Computed values

In the lab, TaS2 (2H, P63/mmc) shows a highest zone-centre phonon of 400 cm⁻¹ (Raman spectroscopy). HSE06+D3(BJ) predicts that 4Hb-TaS₂ (remark: without LO-TO splitting) has a highest phonon wavenumber at q = 0 (without LO–TO splitting) of 417 1/cm.

When unstrained InP (F-43m) is measured, the volume is 25.41 Å³/atom (diffraction). CHGNet 0.3.0 (machine-learned potential) gives WZ InP (-2.4% equibiaxial strain in (112̄0)) a V/N of 26.0 Å³/atom.

PBEsol predicts that tetragonal Ti₂Co₃NiAl₆ (I4mm) has a V/N of 12.8 Å³/atom.

HSE06 predicts that ZnHgSSe (Cc) has a theoretical energy band gap of 1.23 eV.

In experiments on unstrained Al4CO4 (orthorhombic), the refractive index is 2.01 (at 589 nm, greatest principal value). PBEsol predicts that orthorhombic Al₄CO₄ (Cmc2₁) (+0.5% equibiaxial strain in (001)) has a lowest ω_opt(Γ) (< 0 if imaginary) of 151.4 1/cm, an average ε_∞ of 3.364 and a zero-frequency electronic refractive index (directional average) of 1.834.

LDA gives rhombohedral MgSc₂SnO₆ (R3) a formation enthalpy of -3.19 eV atom⁻¹.

r2SCAN gives tetragonal Ru₂CuAl (P4mm) a theoretical energy band gap of 0.00 eV.

optB86b-vdW gives cubic TaAgCo₄ (F4̄3m) (keeping the TaRhCo₄ lattice) a density of states within about 0.2 eV of the Fermi energy of 1.392 states/eV per atom, a spin polarisation in the vicinity of the Fermi level of -54.64 % and a max. atomic spin moment m_s of 0.773 μ_B.

r2SCAN gives orthorhombic IrCu₂ (Immm) an electron-phonon coupling strength λ of 0.300 and an electronic mean free path ℓ at 300 K of 12.71 nm.

PBEsol predicts that rhombohedral KClF₆ (R3̄) has a bulk elastic modulus of 13 GPa.

rVV10 gives 3R-NbS₂ (+1% equibiaxial strain in (0001)) a lowest ω_opt(Γ) (< 0 if imaginary) of 198.0 1/cm.

mBEEF predicts that tetragonal Ta₃Nb₂ (I4/mmm) has a V/N of 17.4 Å³/atom.

r2SCAN gives trigonal SnGeCO₆ (P312) an orientationally averaged effective hole mass (harmonic average) of 2.466 m_0.

PBEsol predicts that orthorhombic Hf₂ZrTi₃Nb₃Ga₃ (Cmm2) has a density of states within about 0.4 eV of the Fermi energy of 1.032 states/eV per atom, a G_VRH of 44.81 GPa, an aggregate Young's modulus Y (VRH) of 120.6 GPa, a max. Γ phonon freq. (computed cell) of 243.9 1/cm, a mixing enthalpy with respect to P4mm HfTiNbGa and P4mm ZrTiNbGa of 0.223 meV atom⁻¹ and a Poisson's ratio (Voigt–Reuss–Hill average) of 0.346.

r2SCAN predicts that RuCuZn2 (Fm-3m) has a V/N of 12.9 Å³/atom.

BEEF-vdW gives cubic MnNi₃S₄ (P4̄3m) a V/N of 17.5 Å³/atom.

vdW-DF gives rhombohedral Ba₂CuZn (R3m) a theoretical energy band gap of 0.00 eV.

PBEsol predicts that In5P4As (I-4m2) has an electron effective mass m* of 0.03 m_0.

HSE06 gives orthorhombic In₄AlN₃Sb₂ (Imm2) a theoretical energy band gap of 0.00 eV.

HISS+SOC gives cubic HfTiV₄ (F4̄3m) a V/N of 15.3 Å³/atom.

HSE06 gives TiHfSb (I4/mmm) a formation enthalpy of -0.43 eV atom⁻¹.

PBEsol predicts that monoclinic LuHOSe (P2₁/m) has a Debye temperature from elastic constants of 266.2 K.

rev-vdW-DF2 predicts that tetragonal Ag₂ZnSiTe₄ (I4̄2m) has a formation enthalpy of -0.07 eV atom⁻¹.

When unstrained Sr3Ti2O7 (I4/mmm) is measured, the band gap is 3.44 eV (powder, 295 K, diffuse reflectance). revM06 gives n = 2 Ruddlesden–Popper Sr₃Ti₂O₇ (+0.8% equibiaxial strain in (001)) a theoretical energy band gap of 5.42 eV.